DFT results

We ran LDA (VWN) on Y3N (R-3c) and found that its calculated bandgap is 0.0 eV. When Al2CuHf (P4/mmm) is calculated with HSE, the calculated bandgap is 0.0 eV. When Ca2As2O7 (P-1) is calculated with HSE, the calculated bandgap is 5.5 eV. When GaMnV (I4mm) (+1.5% uniaxial strain along [001], other dimensions held) is calculated with HSE, the calculated bandgap is 0.0 eV. When VAu3SSe3 (R3m) is calculated with PBEsol+U, the calculated bandgap is 0.3 eV. When HgAg2GeS3Te (Cm) (+3% biaxial strain in the (001) plane, other dimensions held) is calculated with revTPSS, the calculated bandgap is 0.0 eV. When PdGaO2 (R-3m) is calculated with LDA, the calculated bandgap is 0.0 eV. We ran WC on Zn2SeTe (Pmmn) and found that its calculated bandgap is 0.0 eV. When ZnSe0.5Te0.5 (alloy, F-43m) is measured, the band gap is 2.12 eV. When Al7CuLa2 (P4mm) is calculated with HSE, the calculated bandgap is 0.0 eV. When CsRbLi2Zn2O4 (C222) (+2% uniaxial strain along [001]) is calculated with HSE, the calculated bandgap is 3.9 eV. We ran HSE on Cu2SrMg (P63/mmc) and found that its calculated bandgap is 0.0 eV. When ZrSiC2 (P3m1) (-1.2% biaxial strain in the (0001) plane) is calculated with QSGW, the calculated bandgap is 1.0 eV. We ran HISS on WMo2Cr3B6 (C2) and found that its calculated bandgap is 0.0 eV. When zinc-blende MgSe (F-43m) (+3% biaxial strain in the (110) plane) is calculated with HSE, the calculated bandgap is 3.2 eV. In experiments on unstrained MgSe (zinc blende, F-43m), the band gap is 4.05 eV (300 K). When AgAlSnTe4 (I-4) is calculated with HSE, the calculated bandgap is 1.3 eV. We ran RS-DDH on BiNbO5 (P4/n) and found that its calculated bandgap is 1.8 eV. When CaTe (calcium monotelluride) (P63/mmc) is calculated with HSE, the calculated bandgap is 2.5 eV. Experimentally, CaTe (Fm-3m) has an optical gap of 4.1 eV. We ran r²SCAN on AuRuTa (I4mm) and found that its calculated bandgap is 0.0 eV. We ran BLYP on Al2ZnAuLa (I-4m2) and found that its calculated bandgap is 0.0 eV. We ran LDA on GaNaGeO4 (I-4) and found that its calculated bandgap is 3.3 eV. We ran GGA-PBEsol on RbLiZnSe2 (I-4m2) and found that its calculated bandgap is 1.9 eV. When PtPd2Ta (P4/mmm) is calculated with MS-B86bl, the calculated bandgap is 0.0 eV. We ran GGA-PBEsol on Cd3SSe2 (P3m1) and found that its calculated bandgap is 0.5 eV. When Sc2Si (P-3m1) is calculated with revTPSS, the calculated bandgap is 0.0 eV. When SnTe (R-3m) (+1.5% biaxial strain in the (0001) plane) is calculated with LDA (VWN), the calculated bandgap is 0.0 eV. In experiments on unstrained SnTe (rock salt, Fm-3m), the band gap is 0.18 eV. When InNbO4 (indium orthoniobate) (P2/c) is calculated with r²SCAN+D3(BJ), the calculated bandgap is 3.8 eV. We ran GGA-PBEsol on InGaAlN3 (P3m1) (+2% uniaxial strain along [0001], other dimensions held) and found that its calculated bandgap is 0.6 eV. We ran r²SCAN+D3(BJ) on Ga2InTeSe2 (P3m1) (+1.2% biaxial strain in the (0001) plane) and found that its calculated bandgap is 0.3 eV. We ran PBEsol+DMFT on Ta3Ti2CN4 (P-6m2) (on the lattice of Ta3V2CN4) and found that its calculated bandgap is 0.0 eV. We ran LDA+SOC on TaSi2C3 (P3m1) and found that its calculated bandgap is 0.0 eV. When As2OS2 (Cmc21) is calculated with HISS, the calculated bandgap is 2.2 eV. We ran HISS+SOC on 2H-tungsten(IV) telluride and found that its calculated bandgap is 1.0 eV. In the lab, WTe2 (1T' monolayer, Pmn21) shows a band gap of 0.06 eV (monolayer, film, ARPES).